DFT results

| formula | symmetry | functional | minimum vertical QP gap in eigenvalue-only self-consistent GW with fixed W (evGW0) [eV] | observed |
|---|---|---|---|---|
| Ag24S8BrF7 | R3 | evGW0 from r²SCAN | 1.96 | - |
| CaZn2P2 | P-3m1 | evGW0 from r²SCAN | 2.18 | - |
| ZrO2 | Pca21 | evGW0 from r²SCAN | 6.20 | ZrO2 (monoclinic, P21/c): smallest direct gap = 5.3 eV (electron energy loss spectroscopy) |
| Zn2TaN3 | Cmc21 | evGW0 from r²SCAN | 4.09 | - |
| β-AgVO3 | Cm | evGW0 from r²SCAN | 3.22 | - |
| Si2BAs | I-42d | evGW0 from r²SCAN | 0.80 | - |
| Hf2ZrN4 | Cmcm | evGW0 from r²SCAN | 0.98 | - |
| Mg5CdS6 | C2/m | evGW0 from r²SCAN | 3.91 | - |
| Ge2SeS | P21/m | evGW0 from r²SCAN | 1.77 | Ge2SeS (alloy, Pnma): smallest direct gap = 1.38 eV (polarised absorption and photoreflectance) |
| GeNb2O6 | C2/c | evGW0 from r²SCAN | 3.67 | - |
| Li2PbGeS4 | I-42m | evGW0 from r²SCAN | 3.70 | - |
| Rb2CdSnTe4 | I-42m | evGW0 from r²SCAN | 2.54 | - |
| wurtzite ZnTe | P63mc | evGW0 from r²SCAN | 2.75 | ZnTe (P63mc): band gap = 2.3 eV (nanostructure, micro-photoluminescence of single nanowires at room temperature) |
| KLiCdO2 | C2/m | evGW0 from r²SCAN | 3.71 | - |
| HgZn2Te3 | Cc | evGW0 from r²SCAN | 1.66 | - |
| AgZnGaS3 | I-42d | evGW0 from r²SCAN | 2.70 | - |